When ordered Si0.5Ge0.125Sn0.375 (Cm) is calculated with PBE, the DOS within ~0.2 eV of E_F is 0.030 states/eV per atom.

When HgNa3 (Fm-3m) (at a pressure of 4.5 GPa) is calculated with LDA, the DOS within ~0.2 eV of E_F is 0.382 states/eV per atom and the mean carrier speed at the Fermi energy is 8.487 10⁵ m/s.

When In2SbF (P4/nmm) (constrained to the In2AsF lattice) is calculated with PBE+D3, the DOS within ~0.2 eV of E_F is 0.381 states/eV per atom.

When NiSi (nickel monosilicide) (Pmmn) is calculated with PBEsol, the DOS within ~0.2 eV of E_F is 0.290 states/eV per atom and the mean carrier speed at the Fermi energy is 5.759 10⁵ m/s.

When Al2Ti4CN (P-3m1) ((10-10) in-plane biaxial strain of -2.4%) is calculated with revPBE, the DOS within ~0.2 eV of E_F is 0.435 states/eV per atom.

We ran r2SCAN on ZnNi (P4/mmm) (constrained to the PdZn lattice) and found that its DOS within ~0.2 eV of E_F is 0.338 states/eV per atom, its mean carrier speed at the Fermi energy is 7.068 10⁵ m/s and its largest local magnetic moment (spin contribution) is 0.000 μB.

When TiPdSi4 (Amm2) (on the lattice of TiNiSi4) is calculated with PBE, the DOS within ~0.2 eV of E_F is 0.558 states/eV per atom.

We ran WC on NiLa2SiTe6 (P4/mmm) and found that its DOS within ~0.2 eV of E_F is 0.560 states/eV per atom.

We ran PBE on HfTi3CP3 (R3m) (uniaxial strain ∥ [0001]: -1.5%) and found that its DOS within ~0.2 eV of E_F is 0.492 states/eV per atom, its elastic strain energy is 1.822 meV/atom and its σ (uniaxial, tension positive) is -2.508 GPa.

When Sn7C (Cm) is calculated with PBEsol, the DOS within ~0.2 eV of E_F is 0.265 states/eV per atom.

We ran PBEsol on Li4Nb3Ti (Im-3m) ((111) in-plane biaxial strain of -3%) and found that its DOS within ~0.2 eV of E_F is 0.516 states/eV per atom, its elastic strain energy is 14.53 meV/atom and its average in-plane stress (tensile positive) is -5.180 GPa.

When TlMgSc2 (Fm-3m) (constrained to the Li2MgTl lattice) is calculated with SCAN, the DOS within ~0.2 eV of E_F is 0.913 states/eV per atom and the mean carrier speed at the Fermi energy is 1.754 10⁵ m/s.

When Ta (Im-3m) (+4.5% biaxial strain in the (110) plane) is calculated with LDA, the DOS within ~0.2 eV of E_F is 1.476 states/eV per atom and the mean carrier speed at the Fermi energy is 5.418 10⁵ m/s.

We ran PBE on MnTiSr2S6 (Fm-3m) and found that its DOS within ~0.2 eV of E_F is 0.359 states/eV per atom, its degree of spin polarisation around E_F is -11.51 % and its largest local magnetic moment (spin contribution) is 2.589 μB.

We ran PBE on Ru2CoSi6 (P-3m1) and found that its DOS within ~0.2 eV of E_F is 0.411 states/eV per atom.

We ran RPBE on L12 Ni3Ge (Pm-3m) (remark: doubtful) and found that its DOS within ~0.2 eV of E_F is 0.520 states/eV per atom.

When NbCrS4 (P-6m2) ((0001) in-plane biaxial strain of +1%) is calculated with revTPSS (remark: doubtful), the DOS within ~0.2 eV of E_F is 0.520 states/eV per atom.

When Bi2FeAlO6 (C2/m) (at 8 GPa) is calculated with rSCAN (remark: doubtful: the result may owe much to the strain of another method's geometry), the DOS within ~0.2 eV of E_F is 0.213 states/eV per atom, the degree of spin polarisation around E_F is -39.39 % and the largest local magnetic moment (spin contribution) is 3.562 μB.

When FeAgSnSb (Pmn21) is calculated with PBE, the DOS within ~0.2 eV of E_F is 0.797 states/eV per atom, the degree of spin polarisation around E_F is -38.87 % and the largest local magnetic moment (spin contribution) is 2.244 μB.

When Ta2H (ditantalum hydride) (C2/m) (constrained to the V2H lattice) is calculated with PBE, the DOS within ~0.2 eV of E_F is 0.391 states/eV per atom and the mean carrier speed at the Fermi energy is 6.786 10⁵ m/s.

We ran PBEsol on CoNi3Si2 (P-3m1) (remark: doubtful: the average over energy may be far from the value at the Fermi level itself, and can even change the other way) and found that its DOS within ~0.2 eV of E_F is 0.564 states/eV per atom.

We ran RPBE on Ru4GeSi3 (Pm) and found that its DOS within ~0.2 eV of E_F is 0.742 states/eV per atom.

We ran WC on Ag (Fm-3m) and found that its DOS within ~0.2 eV of E_F is 0.264 states/eV per atom and its mean carrier speed at the Fermi energy is 14.17 10⁵ m/s.

When GaBiN2 (P3m1) (constrained to the InGaN2 lattice) is calculated with rSCAN, the DOS within ~0.2 eV of E_F is 0.106 states/eV per atom.

When CaB3C3 (R3m) is calculated with r2SCAN, the DOS within ~0.2 eV of E_F is 0.337 states/eV per atom.

When CuAuCo (P3m1) (at a pressure of 7.5 GPa) is calculated with PBEsol, the DOS within ~0.2 eV of E_F is 0.921 states/eV per atom and the largest local magnetic moment (spin contribution) is 1.654 μB.

Experiment gives unstrained FeB (Pnma) an ordered moment of 1.1 μB (for Fe, 4 K, magnetisation). We ran PBE on B27 iron monoboride ((001) in-plane biaxial strain of +2%) and found that its DOS within ~0.2 eV of E_F is 0.797 states/eV per atom, its degree of spin polarisation around E_F is -67.16 %, its largest local magnetic moment (spin contribution) is 1.285 μB and its average in-plane stress (tensile positive) is 9.659 GPa.

We ran PBEsol on PdIn2 (C2/m) (on the lattice of AgIn2) and found that its DOS within ~0.2 eV of E_F is 0.430 states/eV per atom and its mean carrier speed at the Fermi energy is 8.385 10⁵ m/s.

We ran PW91 on rock salt indium antimonide (uniaxial strain ∥ [111]: -0.5%) (remark: doubtful: the k-mesh, or the interpolation on it, may be too coarse) and found that its DOS within ~0.2 eV of E_F is 0.622 states/eV per atom and its mean carrier speed at the Fermi energy is 9.967 10⁵ m/s.

We ran PBE on TaNbP2 (Pmm2) (-0.5% uniaxial strain along [100]) and found that its DOS within ~0.2 eV of E_F is 0.175 states/eV per atom.

We ran PBE+rVV10L on V2H (divanadium hydride) (C2/m) ((001) in-plane biaxial strain of +3%) and found that its DOS within ~0.2 eV of E_F is 0.671 states/eV per atom and its mean carrier speed at the Fermi energy is 3.542 10⁵ m/s.

We ran PBE on rock salt europium sulfide (Fm-3m) (uniaxial strain ∥ [111]: +1.6%) (remark: doubtful) and found that its DOS within ~0.2 eV of E_F is 0.721 states/eV per atom and its degree of spin polarisation around E_F is 83.15 %.